First-principles data

tetragonal Ga2S2Te in I4_1md, +1.5% (110) biaxial strain; MS0; volume 27 Å³ per atom
tetragonal intermetallic Mg2NbIn in P4/mmm; PBEsol; volume 19 Å³ per atom
tetragonal intermetallic TiTa2Ru3 in P4/mmm; MS-PBEl; volume 15 Å³ per atom
hexagonal vanadium selenide (VSe) in P6_3/mmc, -0.8% (0001) biaxial strain; MACE-MPA-0 (machine-learned potential) (remark: not the ground state); volume 18 Å³ per atom [experiment: unstrained VSe (P63/mmc): volume 16.59 Å³/atom (diffraction)]
trigonal ZrAs2O6F2 in P-3m1; PET-OMAD-S+D3(BJ) (machine-learned potential); volume 15 Å³ per atom
trigonal InAlPAs in P3m1, 3 GPa; r2SCAN; volume 23 Å³ per atom
tetragonal lithium yttrium telluride (LiYTe2) in I4_1/amd; LDA; volume 27 Å³ per atom
NaGaSTe in Cc; WC; volume 28 Å³ per atom
rhombohedral rubidium magnesium phosphide (Rb4MgP2) in R-3m; MACE-MPA-0 (machine-learned potential); volume 42 Å³ per atom
Sc3Pd2Ni in P4/mmm; HSE03; volume 17 Å³ per atom
Zr4Cu3PdAl4 in P2/m; EAM (force field); volume 17 Å³ per atom
B1 TiC; MACE-MPA-0 (machine-learned potential); volume 10 Å³ per atom [experiment: volume 10.13 Å³/atom (diffraction)]
monoclinic Hg3In3AsP2Se3 in Cm; r2SCAN; volume 28 Å³ per atom
InB3Sb4 in R3m, at 10 GPa; PBEsol; volume 19 Å³ per atom
θ-TaN in P-6m2; MS-B86bl; volume 11 Å³ per atom [experiment: volume 10.78 Å³/atom (diffraction)]
monoclinic Cu2ZnIn2Se3S2 in Cm; SevenNet-0 (machine-learned potential); volume 24 Å³ per atom
Ti3TaIn2C2 in P3m1; BLYP; volume 16 Å³ per atom
tetragonal ordered PbS0.75Se0.25 in I4/mmm; r²SCAN+SOC; volume 27 Å³ per atom
cubic intermetallic CsK2Bi in Fm-3m; r2SCAN; volume 42 Å³ per atom
Sr3TiAl2O9 in P-3m1, -1% biaxial strain in the (0001) plane; MACE-MPA-0 (machine-learned potential); volume 12 Å³ per atom
orthorhombic strontium platinum germanide (SrPtGe3) in Fmm2; r2SCAN; volume 21 Å³ per atom
tetragonal hafnium germanide (Hf2Ge) in I4/mcm, uniaxial strain ∥ [110]: -1%; OFR2; volume 19 Å³ per atom
tetragonal tantalum palladium ruthenium silicide (Ta2Pd3Ru3Si4) in I4/mmm; r2SCAN; volume 14 Å³ per atom
Ag2TiCl6 in R-3; r2SCAN; volume 24 Å³ per atom
AlB2 in P6/mmm, -0.5% uniaxial strain along [0001]; OFR2; volume 9 Å³ per atom
TiAl2 in Cmcm; r2SCAN; volume 16 Å³ per atom [experiment: TiAl2 (Cmmm): volume 16.09 Å³/atom (diffraction)]
trigonal intermetallic Ta2W3V4 in P-3m1; PBEsol; volume 15 Å³ per atom
tetragonal ordered W2.5Mo0.5Al in P-4m2; r²SCAN+SOC; volume 15 Å³ per atom
RbNaMg2P2 in P4mm; r2SCAN; volume 25 Å³ per atom
monoclinic GaAl3P3Sb in Cm; GFN1-xTB (tight binding); volume 22 Å³ per atom
orthorhombic Ca4TeSeF4 in Cmmm; LDA; volume 17 Å³ per atom
tetragonal ordered Mg0.5Hg0.5Te in P-4m2, +1% (001) biaxial strain; PET-OMat-S+D3(BJ) (machine-learned potential); volume 34 Å³ per atom